rock-salt RbCl
functional: r2SCAN+rVV10
calculated smallest direct band-gap energy E<sub>g</sub>,dir: 5.53 eV
measured: band gap = 8.5 eV

C<sub>5</sub>H<sub>10</sub>N<sub>2</sub>O<sub>8</sub>Zn [P-1, no. 2]
functional: HSE06
calculated smallest direct band-gap energy E<sub>g</sub>,dir: 5.11 eV
calculated SOC-corrected band gap: 5.02 eV